PW91 predicts that Sn₂Cu₃Ag₃ (space group #25) (biaxial ε∥ = -0.75%, (001) plane) has a near-Fermi-level density of states (DOS, window half-width ≈ 0.2 eV) of 0.268 states/eV per atom.
DFT (LDA) gives magnesium tantalate (MgTa₂O₆) (space group #113) (remark: doubtful: it includes the strain energy of another functional's geometry) a formation enthalpy of -3.29 eV/atom.
DFT (PBE) predicts that MnPtNiGa (space group F-43m) has a volume of 13.8 Å³ per atom.
In the lab, CuAl (C2/m) shows a volume of 14.03 Å³/atom (diffraction). EAM (force field) gives CuAl (space group #187) (remark: doubtful: it relaxed to a cell whose proportions differ from the given one's by over 8%) a volume of 14.3 Å³ per atom.
DFT (LDA) predicts that Fe₄RbCsAs₄ (space group #65) has a magnetic moment per atom of 0.26 μ_B/atom.
CHGNet 0.3.0 (machine-learned potential) gives ordered Ge₀.₅Si₀.₅O₂ (space group #31) a lowest zone-center optical phonon frequency (negative if imaginary) of 158.7 cm-1.
Experimentally, BiF3 (Pnma) has a formation enthalpy of -899.6 kJ/mol (solution calorimetry). r²SCAN+D3(BJ) predicts that BiF3 (space group Pnma) (remark: doubtful: it includes the strain energy of another functional's geometry) has a formation enthalpy of -2.66 eV/atom.
DFT (LDA) predicts that β-zinc metaphosphate (+2% uniaxial strain parallel to [100]) has a calculated direct band gap of 4.746 eV.
PBE+U predicts that CoAg₆O₄ (space group #186) has a formation enthalpy of -0.34 eV/atom.
GFN1-xTB (tight binding) predicts that Mo₃WS₅Se₃ (space group #6) (remark: doubtful: it relaxed to a cell whose proportions differ from the given one's by over 8%; without LO-TO splitting) has a highest optical phonon frequency at Γ of 404 cm-1.
DFT (PBEsol) gives ZB indium(III) phosphide (biaxial ε∥ = -1%, (001) plane) a lowest zone-center optical phonon frequency (negative if imaginary) of 301.1 cm-1.
DFT (PBE) gives BaLaZn2Ge2 (space group P-6m2) a formation enthalpy of -0.60 eV/atom.
Experiment gives MoWS2Se2 (alloy, P63/mmc) an optical gap of 1.74 eV (nanostructure, UV-Vis absorbance). HSE06@PBE predicts that MoWS₂Se₂ (space group #156) (biaxial ε∥ = -0.5%, (0001) plane) has a calculated direct band gap of 2.193 eV.
Experiment gives ZrO2 (P21/c) a volume of 11.73 Å³/atom (298 K, diffraction). rigid-ion Morse (force field) predicts that baddeleyite (zirconium dioxide) has a volume of 11.8 Å³ per atom.
DFT (PBE) predicts that Nb₃CN₂ (space group #12) (uniaxial [001] strain of +3.6%, laterally clamped) has a calculated energy band gap of 0.00 eV.
DFT (PBE) predicts that MnPt6Ni5 (space group P4/mmm) (+2% biaxial strain in the (001) plane) has a volume of 13.8 Å³ per atom.
SCAN gives a sheet of ordered W₀.₅Mo₀.₅Te₂ a conduction band minimum below the vacuum level of 3.57 eV.
DFT (PBE) gives NiFeB₂ (space group #119) (biaxial ε∥ = +3.6%, (100) plane) a cell length c of 15.26 Å, a volumetric mass density of 6.793 g cm⁻³, a mean nearest-neighbor separation of 1.988 Å, a minimum distance from B to its nearest neighbors of 1.787 Å, a maximum first-shell B–neighbour separation r_max of 1.855 Å and a relative change in the (100) interplanar spacing of -3.476 %.
In the lab, InNaS2 (rhombohedral layered, R-3m) shows a highest zone-centre phonon of 293 cm⁻¹ (film, 300 K, Raman). DFT (PBEsol) predicts that InNaS₂ (space group #166) (biaxial ε∥ = +2%, (0001) plane) (remark: without LO-TO splitting) has a highest optical phonon frequency at Γ of 272 cm-1.
MS2 gives Mo₅Ta₃ (space group #47) a near-Fermi-level density of states (DOS, window half-width ≈ 0.2 eV) of 0.536 states/eV per atom.
DFT (PBE) predicts that SnCdZn₂O₄ (space group #99) has a calculated energy band gap of 0.00 eV.
rev-vdW-DF2 predicts that SnPb₃O₄ (space group #74) has a volumetric mass density of 8.375 g cm⁻³, a mean nearest-neighbor separation of 2.274 Å, a lattice constant a of 5.618 Å, a lattice parameter b of 5.635 Å and a cell length c of 20.15 Å.
DFT (LDA) predicts that W₂Ba₃O₉ (space group #167) has a calculated energy band gap of 3.44 eV.
BKS (force field) predicts that α-cristobalite silicon dioxide (uniaxial [100] strain of +2.4%, laterally clamped) has a strain energy of 1.530 meV atom⁻¹ and a uniaxial stress (+ tensile, − compressive) of 1.522 GPa.
DFT (PBEsol) predicts that ordered Si₀.₅Ge₀.₅ (space group #44) (biaxial ε∥ = -0.5%, (010) plane) has a maximum first-shell Si–neighbour separation r_max of 2.399 Å and a relative change in the (010) interplanar spacing of 0.245 %.
DFT (PBEsol) gives ordered Mg₀.₅Cd₀.₅Se (space group #156) (remark: doubtful) an average ε∞ of 5.942 and a long-wavelength index of refraction (isotropic average) of 2.438.
Experimentally, unstrained Bi4Pb7Se13 (monoclinic, C2/m) has a band gap of 0.29 eV. DFT (PBEsol) predicts that Bi₄Pb₇Se₁₃ (space group #12) (+1% uniaxial strain parallel to [100]) has a calculated direct band gap of 0.418 eV.
DFT (PBEsol) gives lanthanum lutetium oxide (LaLuO₃) (space group #11) (biaxial ε∥ = -1.2%, (100) plane) a lattice constant a of 5.876 Å, a lattice parameter b of 3.684 Å, a cell length c of 6.487 Å, a volumetric mass density of 8.558 g cm⁻³, a mean nearest-neighbor separation of 2.227 Å and a minimum distance from O to its nearest neighbors of 2.165 Å.
DFT (PBE) gives Ga₂BaLi₂ (space group #139) a near-Fermi-level density of states (DOS, window half-width ≈ 0.2 eV) of 0.391 states/eV per atom.
hybrid DFT (HSE06) gives TiCoLa₂O₆ (space group #225) (remark: not the ground state) a magnetic moment per atom of 0.30 μ_B/atom.
DFT (PBE) gives NiCoHf₃Si₃ (space group #38) (biaxial ε∥ = -0.8%, (001) plane) a volume of 15.1 Å³ per atom.
PBE+U predicts that V₆Zn₂NiO₁₈ (space group #2) has a magnetic moment per atom of 0.07 μ_B/atom.